Simulation summary

Mg5Zn2O7 (R-3m); DFT (PBEsol); unit-cell parameter a 2.994 Å; lattice constant c 51.15 Å; density ρ 4.571 g/cm³; mean nearest-neighbour (NN) spacing 2.106 Å
SrFeO2 (P4/mmm, No. 123), ferromagnetic; DFT-LDA; unit-cell parameter a 3.760 Å; lattice constant c 3.473 Å; density ρ 5.935 g/cm³; mean nearest-neighbour (NN) spacing 2.050 Å [expt.: SrFeO2 (P4/mmm): a = 3.991, c = 3.475 Å (diffraction)]
Ga8Te3Se3S2 (Cm, No. 8), under uniaxial strain of +1.5% in the [010] direction; PBE+D3(BJ); unit-cell parameter a 32.95 Å; lattice parameter b 3.916 Å; lattice constant c 6.617 Å; density ρ 4.902 g/cm³; mean nearest-neighbour (NN) spacing 2.474 Å; shortest Te–neighbor distance in the first coordination shell 2.639 Å
WMoAgAl5 (P4/mmm, No. 123); r2SCAN meta-GGA; unit-cell parameter a 3.850 Å; lattice constant c 8.263 Å; density ρ 7.085 g/cm³; mean nearest-neighbour (NN) spacing 2.722 Å; shortest Mo–neighbor distance in the first coordination shell 2.722 Å; longest Mo bond length in the first coordination shell 2.864 Å
NaMnAs (P4/nmm, No. 129), +2.4% equibiaxial strain in (110); DFT (PBEsol); unit-cell parameter a 4.057 Å; lattice constant c 7.194 Å; density ρ 4.289 g/cm³; mean nearest-neighbour (NN) spacing 2.668 Å; shortest Na–neighbor distance in the first coordination shell 3.017 Å; longest Na bond length in the first coordination shell 3.621 Å [expt.: unstrained NaMnAs (Cu2Sb type, P4/nmm): density = 4.09 g/cm³ (measured density); unstrained NaMnAs (P4/nmm): a = 4.199 Å (powder, 14 K, neutron diffraction)]
GaAl5As6 (Pmm2, No. 25), +3% equibiaxial strain in (001); DFT (PBE); unit-cell parameter a 4.179 Å; lattice parameter b 12.54 Å; lattice constant c 5.564 Å; density ρ 3.725 g/cm³; mean nearest-neighbour (NN) spacing 2.509 Å; shortest As–neighbor distance in the first coordination shell 2.505 Å
Ni2CuSn (Amm2, No. 38), at a pressure of 3 GPa; DFT (PBE); unit-cell parameter a 4.271 Å; lattice parameter b 5.321 Å; lattice constant c 9.287 Å; density ρ 9.431 g/cm³; mean nearest-neighbour (NN) spacing 2.563 Å; shortest Cu–neighbor distance in the first coordination shell 2.473 Å
Fe7Ru (P-6m2, No. 187), at a pressure of 4 GPa; r2SCAN meta-GGA; unit-cell parameter a 4.936 Å; lattice constant c 3.886 Å; density ρ 9.963 g/cm³; mean nearest-neighbour (NN) spacing 2.395 Å